Computed values

| Formula | Symmetry | Case | Theory | Atomic volume [Å3/atom] | experiment |
|---|---|---|---|---|---|
| cubic perovskite GeO₃Sr | - | - | rev-vdW-DF2 | 11.2 | GeO3Sr (C2/c): volume 15.91 Å³/atom (293 K, diffraction) |
| L10 IrMn | - | ε_[001] = +0.75%, uniaxial | DFT-HSE06 | 14.5 | unstrained IrMn (P4/mmm): volume 13.53 Å³/atom (diffraction) |
| rhombohedral Cd₃S₂Se₂Sn | R3m | - | DFT-PBEsol | 21.9 | - |
| rhombohedral Ir₃PbSn₂ | R32 | - | DFT-HSE06 | 19.7 | - |
| KIF2 | P63/mmc | +3% biaxial strain in the (10-10) plane | WC | 26.5 | - |
| monoclinic Na₃O₄Ta | C2/m | - | SevenNet-l3i5 (machine-learned potential) | 12.2 | - |
| tetragonal Hf₂W | I4/mmm | - | DFT-PBEsol | 19.3 | - |
| tetragonal AlGaN₃Sc | I4mm | - | DFT-PBEsol | 9.8 | - |